Simulation summary

According to PBEsol, RbCsO6 (space group Cmmm) has an average volume per atom of 19.4 Å3/atom.
At the CHGNet 0.3.0 (machine-learned potential) level, SnSi3 (space group Imm2) (+0.8% uniaxial strain along [001]) shows an average volume per atom of 23.9 Å3/atom.
At the SOGGA level, hexagonal PdCu2Sn2 intermetallic (space group P-6m2) shows an average volume per atom of 17.5 Å3/atom.
According to HSE06, orthorhombic PbCdS2 (lead cadmium sulfide) (space group Pmn21) (at 1 GPa) has an average volume per atom of 23.6 Å3/atom.
At the HSE06 level, monoclinic Ru2Ni intermetallic (space group C2/c) shows an average volume per atom of 12.3 Å3/atom.
According to PBEsol, tetragonal RbMg4Sb3 (rubidium magnesium antimonide) (space group P4/mmm) (at 4 GPa) has an average volume per atom of 26.9 Å3/atom.
At the HISS+SOC level, tetragonal AgCuSc2Se4 (silver copper scandium selenide) (space group I-42m) shows an average volume per atom of 26.0 Å3/atom.
At the HSE06 level, tetragonal Ca2TiO4 (calcium titanium oxide) (space group I4/mmm) shows an average volume per atom of 12.4 Å3/atom.
According to HSE06, trigonal ordered Ba0.5Sr0.5AgP (space group P-3m1) (-1.2% biaxial strain in the (0001) plane) has an average volume per atom of 24.4 Å3/atom.
At the MACE-MPA-0 (machine-learned potential) level, rhombohedral CsInO2 (cesium indium oxide) (space group R-3m) shows an average volume per atom of 17.7 Å3/atom.
At the r2SCAN+D3(BJ)-ATM level, orthorhombic Hf2Pd2LiAg intermetallic (space group Amm2) shows an average volume per atom of 17.0 Å3/atom.
At the r2SCAN level, trigonal ordered AgIn0.75Ga0.25O2 (space group P-3m1) shows an average volume per atom of 14.0 Å3/atom.
According to PBEsol+D3(BJ), gallium(III) arsenide has an average volume per atom of 22.4 Å3/atom. Measurements on GaAs (F-43m) find a volume of 22.59 Å³/atom (diffraction).
According to optPBE-vdW, orthorhombic Ca6PtAg intermetallic (space group Amm2) has an average volume per atom of 32.2 Å3/atom.
At the PBEsol level, RbBa2TaO5 (space group Immm) (+1.6% biaxial strain in the (010) plane) shows an average volume per atom of 17.8 Å3/atom.
According to r2SCAN+D4, trigonal ordered Zn0.5Cd0.5Se (space group P3m1) (1 + 1 superlattice) has an average volume per atom of 25.4 Å3/atom.
According to PET-OMAD-S (machine-learned potential), Be3CdZn3S7 (space group R3m) has an average volume per atom of 17.7 Å3/atom.
According to HSE06, L10 manganese aluminum (+1% uniaxial strain along [100]) (remark: doubtful) has an average volume per atom of 15.3 Å3/atom.
According to r2SCAN, ScSbMn2O6 (space group R3) (remark: not the ground state) has an average volume per atom of 11.6 Å3/atom.
According to r2SCAN, orthorhombic Al2STe2 (space group Imm2) has an average volume per atom of 29.7 Å3/atom.
At the rVV10 level, monoclinic ordered HgBr1.5I0.5 (space group Cm) (at 2 GPa) shows an average volume per atom of 30.4 Å3/atom.
According to EAM (force field), hexagonal Mg2Cu intermetallic (space group P63/mmc) has an average volume per atom of 19.2 Å3/atom. In experiments on Mg2Cu (Fddd), the volume is 18.22 Å³/atom (diffraction).
According to HSE06, rhombohedral Pb4CdSTe4 (space group R-3m) (-1.6% biaxial strain in the (0001) plane) has an average volume per atom of 31.0 Å3/atom.
At the PBEsol level, half-Heusler LiAlGe shows an average volume per atom of 17.6 Å3/atom. As measured, it has a volume of 17.81 Å³/atom (293 K, diffraction).